Calculated properties

[DFT (PBEsol)] Nb2Sn (Cmmm, orthorhombic): min. optical phonon freq. at Γ (imag. as negative) = 83.39 cm^-1
[r2SCAN+SOC] TaAu2Ga (Cmmm): V/N = 17.0 Å3/atom
[DFT (PBEsol)] NbZrCu2 (P4mm): θD^el = 307.6 K
[HISS] oP10-chromium tetraboride: calculated band gap Eg = 0.00 eV
[rSCAN] HfNbTi2N4 (Cmmm, orthorhombic) (remark: doubtful: it includes the strain energy of another functional's geometry): heat of formation = -1.75 eV/atom
[B3LYP] PbB2GeO6 (R-3, rhombohedral): calculated band gap Eg = 5.67 eV
[r2SCAN meta-GGA] TiNH (F-43m, cubic) (remark: without LO-TO splitting): highest Γ-point phonon frequency = 1132 cm^-1
[r2SCAN meta-GGA] W2Ru5Cu (Amm2, orthorhombic): λ = 0.364, electronic mean free path at T = 300 K = 5.257 nm
[DFT (PBEsol)] full-Heusler TaFe2Al (Fm-3m, cubic), at 8 GPa: min. optical phonon freq. at Γ (imag. as negative) = 228.6 cm^-1, κl,avg (300 K) = 36.34 W m⁻¹ K⁻¹, κl,avg (300 K, no isotope scattering) = 36.70 W m⁻¹ K⁻¹
[rVV10] Ga2Se2S (Cm, monoclinic): V/N = 23.3 Å3/atom
[r2SCAN meta-GGA] NbMnRuIr (F-43m, cubic): density of states N(E) averaged over approximately EF ± 0.2 eV = 0.178 states/eV per atom, average electron speed at the Fermi level = 5.105 10⁵ m/s, spin polarization P close to the Fermi level = -2.98 %, maximum spin magnetic moment on a single atom = 4.046 μB
[AM05] SiGe (Fmmm), -1% biaxial strain in the (001) plane: V/N = 22.5 Å3/atom
[HSE06 hybrid DFT] Ca6Cu2AuBi3 (Immm, orthorhombic) (remark: doubtful: the k-points may have missed a band edge, or a crossing of bands): calculated band gap Eg = 0.24 eV
[HSE06 hybrid DFT] Ba4Hg2BiAsSb2 (Pm, monoclinic): GH = 12.09 GPa, VRH-averaged elastic modulus E = 31.91 GPa, Γ-point frequency of the computational cell's topmost phonon branch = 159.8 cm^-1, Voigt-Reuss-Hill Poisson ratio ν_VRH = 0.320, polycrystalline longitudinal sound velocity = 2.616 km/s, transverse acoustic velocity vT in polycrystalline form = 1.347 km/s
[DFT (PBEsol)] CsKCdO2 (C2/m): θD^el = 213.2 K
[r2SCAN+D4] BaLuO6Cl (P312): electron band mass = 0.61 m₀
[DFT-LDA] Au3In (P4/mmm, tetragonal) (remark: without LO-TO splitting): highest Γ-point phonon frequency = 174 cm^-1
[PET-OMat-S (machine-learned potential)] Fe2Al (I4/mmm): Γ-point frequency of the computational cell's topmost phonon branch = 329.8 cm^-1
[mBJ] Sn3N4 (R-3m): calculated lowest direct band-gap energy E_dir = 0.875 eV [expt.: Sn3N4 (Fd-3m): band gap 1.6 eV (powder, soft X-ray absorption and emission spectroscopy)]
[DFT (PBEsol)] TiAg2In (P4mm): min. optical phonon freq. at Γ (imag. as negative) = 84.51 cm^-1, ab-plane electron-phonon resistivity at 300 K = 22.88 μΩ-cm, phonon-limited resistivity along the c axis at 300 K = 27.50 μΩ-cm, λ = 0.420, electronic mean free path at T = 300 K = 5.943 nm
[WC] VPt (P4/mmm, tetragonal), -1% biaxial strain in the (001) plane: min. optical phonon freq. at Γ (imag. as negative) = 174.7 cm^-1
[r2SCAN meta-GGA] MgGa2HfO6 (R3, rhombohedral), +1.2% uniaxial strain along [11-20]: ΔE vs. the undeformed cell = 1.106 meV/atom, uniaxial stress (tension positive) = 2.837 GPa
[PET-OMAD-S (machine-learned potential)] Ag3BiS4 (I-42m): GH = 9.71 GPa, VRH-averaged elastic modulus E = 27.64 GPa, elastic stiffness constant C11 = 66.62 GPa, elastic stiffness constant C12 = 56.80 GPa, elastic stiffness constant C13 = 56.17 GPa, elastic stiffness constant C33 = 66.73 GPa
[DFT (PBEsol)] MgFe2O3 (Immm, orthorhombic): length of lattice vector a = 2.958 angstrom, cell parameter along the b axis = 4.168 angstrom, lattice constant c = 9.200 angstrom, ρ = 5.388 g/cm³, average nearest-neighbor distance = 2.078 angstrom, mean nearest-neighbour (NN) distance of magnesium for a coordination number of 6 = 2.073 angstrom
[r2SCAN meta-GGA] Ba3V2O8 (R-3m), +1.5% uniaxial strain along [1-100], other dimensions held: min. optical phonon freq. at Γ (imag. as negative) = 37.96 cm^-1, ⟨ε∞⟩ = 3.649, n_avg (long-wavelength limit, mean over directions) = 1.910
[HSE06 hybrid DFT] Cs2TiCl4Br2 (C2/m, monoclinic): calculated band gap Eg = 3.13 eV
[PBEsol+DMFT] B2 TiCo, +4.5% shear strain between [001] and [110]: largest long-lived d-shell local moment in the paramagnetic state = 0.480 μB, maximum instantaneous local moment of a d shell = 1.626 μB, mass enhancement m*/m = 1.684
[r2SCAN meta-GGA] CsHF (C2/m), at 1.5 GPa: min. optical phonon freq. at Γ (imag. as negative) = 34.02 cm^-1, ⟨ε∞⟩ = 2.239, n_avg (long-wavelength limit, mean over directions) = 1.496
[r2SCAN meta-GGA] zirconium molybdate (ZrMo2O8) (C2/c, monoclinic), -2.25% uniaxial strain along [001], other dimensions held: static dielectric constant κ = 12.7
[rVV10] ruthenium tetroxide (RuO4) (C2/c, monoclinic), at 3 GPa: min. optical phonon freq. at Γ (imag. as negative) = 66.59 cm^-1
[HSE06 hybrid DFT] NaLiCdO2 (P3m1, trigonal), -1.5% biaxial strain in the (11-20) plane: calculated band gap Eg = 2.50 eV
[GW (G0W0@r2SCAN)] bct silicon (I4/mmm, tetragonal): calculated lowest direct band-gap energy E_dir = 1.040 eV [expt.: Si (diamond, Fd-3m): smallest direct gap 3.4 eV (approximate)]